First-principles data

Task: estimate the PBEsol+U result for Zn2SnSe4 (zinc tin selenide) (space group P-42m).
Answer: hole mass (harmonic mean over directions) 0.185 m_e

Task: estimate the HSE06 result for Cs2LiSbBr6 (space group Fm-3m).
Answer: calculated smallest direct gap 3.465 eV

Q: What does MACE-MPA-0 (machine-learned potential) give for RbK2NaBr4 (rubidium potassium sodium bromide) (space group P2/m) (-1.5% biaxial strain in the (001) plane)?
A: The energy relative to the unstrained cell is 1.239 meV/atom and the mean in-plane stress, positive in tension is -0.372 GPa.

Task: estimate the r2SCAN result for K6Hg3O (potassium mercury oxide) (space group C2/m).
Answer: shortest distance from Hg to its first shell of neighbours 2.852 Å and longest distance from Hg to its first shell of neighbours 2.852 Å

Task: estimate the SevenNet-0 (machine-learned potential) result for the Zr-Ag-Zn compound ZrAgZn (space group P-6m2).
Answer: volume 18.6 Å³/atom

Q: What does EAM (force field) give for Co4Pd3Pt (space group I4/mmm)?
A: The bulk modulus is 212 GPa.

Q: What does B1WC give for Ge2S3Se (space group Pm) (-1% biaxial strain in the (100) plane)?
A: The calculated smallest direct gap is 1.095 eV.

Task: estimate the LDA result for BaSrTa2O6 (barium strontium tantalum oxide) (space group P4/mmm).
Answer: energy of formation -3.32 eV/atom

Task: estimate the r2SCAN result for NaTlO2 (sodium thallium oxide) (space group R3m).
Answer: hole mass (harmonic mean over directions) 1.249 m_e

Task: estimate the PBEsol result for MoGeC2 (space group P3m1).
Answer: density of states within about 0.2 eV of the Fermi level 0.419 states/eV per atom, shear modulus (Hill average) 82.38 GPa, Young's modulus (Hill average) 218.1 GPa, elastic constant C11 315.5 GPa, elastic constant C12 122.1 GPa and elastic constant C13 147.9 GPa

Task: estimate the SCAN+rVV10 result for GeBiTe3 (space group P-31m).
Answer: volume 33.9 Å³/atom

Task: estimate the PET-OMat-S (machine-learned potential) result for PbAl2S4 (lead aluminum sulfide) (space group I422).
Answer: elastic constant C44 12.42 GPa, Poisson's ratio (Hill average) 0.312, longitudinal speed of sound in a polycrystal 3.889 km/s, transverse speed of sound in a polycrystal 2.031 km/s and elastic Debye temperature 235.4 K

Q: What does r2SCAN give for Zr2CB (space group P4mm)?
A: The energy of formation is -0.74 eV/atom.

Q: What does mBJ give for Ti2ZnCl4 (titanium zinc chloride) (space group C2/m) (at 2 GPa)?
A: The calculated band gap is 0.00 eV.

Task: estimate the optB88-vdW result for Z-phase CrTaN (space group P4/nmm) (remark: without LO-TO splitting).
Answer: top optical phonon 577 cm-1

Q: What does HSE06 give for C15 TaV2 (space group Fd-3m) (+1.6% biaxial strain in the (111) plane) (remark: without LO-TO splitting)?
A: The top optical phonon is 326 cm-1.

Q: What does HSE06 give for anatase TiO2 (-0.8% uniaxial strain along [001])?
A: The volume is 11.3 Å³/atom.
When unstrained TiO2 (I41/amd) is measured, the volume is 11.35 Å³/atom (298 K, diffraction).

Q: What does PET-OMAD-S (machine-learned potential) give for TaPt (space group Cmcm) (+1.5% biaxial strain in the (010) plane) (remark: without LO-TO splitting)?
A: The top optical phonon is 177 cm-1.

Q: What does PET-OMat-S (machine-learned potential) give for SnPbSSe (space group R3m) (+0.8% biaxial strain in the (0001) plane)?
A: The lowest optical phonon at the zone centre (negative if imaginary) is -30.90 cm⁻¹.

Q: What does MACE-MPA-0 (machine-learned potential) give for V3Si5Ge (space group C2)?
A: The transverse speed of sound in a polycrystal is 5.175 km/s and the elastic Debye temperature is 726.7 K.

Q: What does PET-OMAD-S (machine-learned potential) give for Ca5STe4 (space group I-4m2)?
A: The lowest optical phonon at the zone centre (negative if imaginary) is 24.55 cm⁻¹.

Q: What does PET-OMat-S (machine-learned potential) give for the Nb-Ir compound NbIr4 (space group I4/m)?
A: The lowest optical phonon at the zone centre (negative if imaginary) is 106.7 cm⁻¹.

Q: What does r2SCAN give for ZrNBr (space group P4/nmm)?
A: The volume is 20.1 Å³/atom.
Experiment gives ZrNBr (Pmmn) a volume of 21.37 Å³/atom (diffraction).

Q: What does LDA (VWN) give for MnSe2 (manganese selenide) (space group P-3m1) (on the lattice of MnS2)?
A: The net moment is 0.79 μB/atom.
As measured, MnSe2 (P-3m1) has a saturation moment per atom of 1.3 μB (monolayer, film, approximate, MBE-grown on GaSe-seeded GaAs).